DFT results

| Formula | Space group | System | experiment | Method | Remark | Result |
|---|---|---|---|---|---|---|
| Ga5PAs4 | #160 | +2% (0001) biaxial strain | - | DFT-PBE | - | lattice constant a 4.111 Å; lattice constant c 48.94 Å; density 4.723 g/cm³; mean distance to the nearest neighbour 2.468 Å; shortest distance from P to its first shell of neighbours 2.391 Å; longest distance from P to its first shell of neighbours 2.481 Å |
| BaSc2HfO6 | #123 | - | - | DFT-PBEsol | - | volume 12.7 Å³ per atom |
| Sc7InN8 | #10 | +1.5% (001) biaxial strain | - | DFT-PBE | - | volume 12.0 Å³ per atom |
| ZrRh | #221 | at 4 GPa | - | DFT-PBEsol | - | density of states within about 0.2 eV of the Fermi level 0.912 states/eV per atom; mean Fermi velocity 5.714 10⁵ m/s |
| Pb3HgTe4 | #160 | - | - | DFT-PBE | without LO-TO splitting | highest zone-center phonon frequency 132 cm⁻¹ |
| TiReFeRh | #99 | - | - | DFT-PBEsol | - | net magnetic moment 0.37 μB per atom |
| InGa3P4 | #8 | +2.4% (100) biaxial strain | - | HSE06@PBE | - | theoretical band gap 1.57 eV |
| Fe2Co3Ni3 | Pmmm | - | - | DFT-r2SCAN | - | theoretical band gap 0.00 eV |
| MnOTe | #44 | -1% (001) biaxial strain | unstrained MnOTe (phase not stated): density = 5.08 g/cm³ (powder) | DFT-PBEsol | - | lattice constant a 6.811 Å; lattice constant b 6.811 Å; lattice constant c 9.657 Å; density 5.887 g/cm³; mean distance to the nearest neighbour 2.158 Å; shortest distance from Te to its first shell of neighbours 2.657 Å |
| Li6O2ClBr | P4/mmm | +2% biaxial strain in the (001) plane | - | DFT-r2SCAN | without LO-TO splitting | highest zone-center phonon frequency 595 cm⁻¹ |
| MoV4C5 | R-3m | at 8 GPa | - | DFT-PBEsol | - | lattice constant a 2.921 Å; lattice constant c 35.87 Å; density 6.762 g/cm³; mean distance to the nearest neighbour 2.058 Å; mean distance from the C site to its 6 nearest neighbours 2.068 Å |
| ScB5N6 | #155 | - | - | PBE+D3(BJ) | - | theoretical band gap 2.29 eV |
| Au3PdSn4 | #10 | uniaxial strain ∥ [100]: -1% | - | DFT-PBE | - | longest distance from Au to its first shell of neighbours 2.975 Å; mean transverse strain 0.306 % |
| W2Mo2S3Se5 | Cm | +1% biaxial strain in the (100) plane | - | r²SCAN+D3(BJ) | - | longest distance from S to its first shell of neighbours 2.433 Å; strain normal to the (100) plane -0.406 % |
| WMoS4 | - | sheet, ε_biax = +0.5% in plane | - | DFT-HSE06 | - | theoretical smallest direct gap 2.177 eV |
| In2AlAs2Sb | Imm2 | +2% uniaxial strain along [001] | - | DFT (LDA) | without LO-TO splitting | highest zone-center phonon frequency 333 cm⁻¹ |
| Si7Ge3Sn4 | #160 | at 1.5 GPa | - | DFT-PBE | doubtful | density of states within about 0.4 eV of the Fermi level 0.123 states/eV per atom |
| Mo2S3Se | - | sheet, +1.5% uniaxial strain along a shortest lattice vector, other dimensions held | - | DFT-r2SCAN | doubtful | electron affinity 4.21 eV |
| tetragonal BTO | #99 | uniaxial strain ∥ [001]: -4.5% | unstrained BaTiO3 (P4mm): electron mass = 6.5 m_e | GLLB-SC | - | mean electron effective mass 0.84 electron masses |
| platinum diselenide | - | sheet, ε_biax = -1% in plane | - | DFT-PBE | without LO-TO splitting | highest zone-center phonon frequency 224 cm⁻¹ |
| aluminum niobate | #30 | -2.25% (100) biaxial strain | - | DFT-PBEsol | without LO-TO splitting | highest zone-center phonon frequency 899 cm⁻¹ |
| RuAl2 | #139 | at 4 GPa | - | DFT-PBEsol | - | lowest optical phonon at the zone centre (negative if imaginary) 270.3 cm⁻¹ |
| Ba3HfSn2O9 | #123 | -1% (001) biaxial strain | - | optB88-vdW | - | theoretical band gap 1.07 eV |
| Mg3MnCr8O16 | #8 | - | - | DFT-r2SCAN | - | largest spin moment on one atom 4.440 μB |
| WO3 | P4/nmm | - | volume = 13.83 Å³/atom (diffraction) | PET-OMat-S (machine-learned potential) | - | volume 14.3 Å³ per atom |
| BaSrZr2O6 | #123 | - | - | DFT-PBEsol | - | volume 14.4 Å³ per atom |
| D88 Zr5Si3 | - | - | volume = 18.71 Å³/atom (diffraction) | PET-MAD-S 1.6 (machine-learned potential) | - | volume 19.4 Å³ per atom |
| zinc-blende AlAs | F-43m | - | volume = 22.67 Å³/atom (diffraction) | GFN1-xTB (tight binding) | - | volume 21.7 Å³ per atom |
| B3NPAs | #8 | - | - | GFN1-xTB (tight binding) | - | hole mass (harmonic mean over directions) 0.220 m_e; shear modulus (Hill average) 115.4 GPa; Young's modulus (Hill average) 291.9 GPa; Poisson's ratio (Hill average) 0.265; Vickers hardness (empirical estimate) 17.43 GPa |
| GaAlN2 | P3m1 | -1% uniaxial strain along [0001] | - | DFT-PBEsol | - | volume 10.9 Å³ per atom |
| cubic perovskite BaMoO3 | #221 | +2% biaxial strain in (110), no Poisson relaxation | - | MACE-MPA-0 (machine-learned potential) | - | energy relative to the unstrained cell 10.51 meV/atom; mean in-plane stress, positive in tension 5.701 GPa |
| RbVCrO6 | Imma | - | - | DFT (LDA) | - | volume 12.6 Å³ per atom |